compound  symmetry  case  experiment  theory  remark  calculated bandgap energy [eV]
Ca3NiTiO6  R-3c  on the lattice of Ca3NiMnO6  -  HSE06 hybrid DFT  -  4.5
Cd6S2SeTe3  Cm  +2% biaxial strain in the (001) plane, other dimensions held  -  GW (G₀W₀@r2SCAN)  -  1.2
NbZn2In  P4/mmm  -  -  PBEsol+DMFT  -  0.0
Y4STe5  C2/m  on the lattice of Sc4STe5  -  HSE06 hybrid DFT  -  0.0
AuI3 (gold triiodide)  P2_1/c  -  -  rev-vdW-DF2  doubtful: the gap is so narrow that the bands may be crossed or inverted  0.1
SnGePb4  P3m1  -  -  r2SCAN meta-GGA  -  0.0
TiNb4  I4/m  on the lattice of TiMo4  -  HSE06 hybrid DFT  -  0.0
Cd5S2Se3  I4/mmm  -1.2% uniaxial strain along [001]  -  WC  -  0.0
double perovskite strontium yttrium tantalate  -  at 12 GPa  Sr2YTaO6 (P21/c) at ambient pressure: band gap = 4.7 eV (powder, diffuse reflectance)  DSH  -  6.7
InTaO4 (indium tantalate)  C2  -  -  HSE06 hybrid DFT  -  4.9
Ag2MnSiS4  I-42m  spins 120° spiral  -  LDA+U  -  1.4
Ca2MgHgAs4  I-4m2  on the lattice of Ba2MgHgAs4  -  HSE06 hybrid DFT  -  0.0
Cu2CdGeS4 (copper cadmium germanium sulfide)  P1  -  Cu2CdGeS4 (orthorhombic wurtzite-like, Pmn21): band gap = 2.05 eV (quoted from earlier experiment)  HSE06 hybrid DFT  -  1.6
CoTeCl  C2/m  -  -  DD-RSH-CAM  -  1.8
36H-SiC  P3m1  -  SiC (6H, P63mc): band gap = 3.05 eV  HSE06 hybrid DFT  -  2.7
Au3In  I4/mmm  -  -  BEEF-vdW  -  0.0
TaMo3Se6Te2  Cm  -1% uniaxial strain along [100]  -  HISS  -  0.0
MnCo7  Fm-3m  at 9 GPa  -  OFR2  -  0.0
InGa3Tl4Se8  P3m1  +0.5% biaxial strain in the (0001) plane  -  rev-vdW-DF2  -  0.0
UCo2Ge2  I4/mmm  +1.6% biaxial strain in the (001) plane  unstrained UCo2Ge2 (LT, ThCr2Si2 type, I4/mmm): band gap = 0 eV (a metal, no gap)  OFR2  doubtful  0.0
Dy4SiSe3  I4/mmm  -  -  DFT (PBEsol)  -  0.0
Ag3In  I4/mmm  +0.8% uniaxial strain along [001]  -  DFT-LDA  -  0.0
chalcopyrite copper indium telluride  -  +1% biaxial strain in the (001) plane  unstrained CuInTe2 (chalcopyrite, I-42d): band gap = 0.95 eV (298 K)  HSE06 hybrid DFT  -  1.0
Mg4SnSiO8  P3m1  +2% uniaxial strain along [1-100]  -  HSE03  -  4.5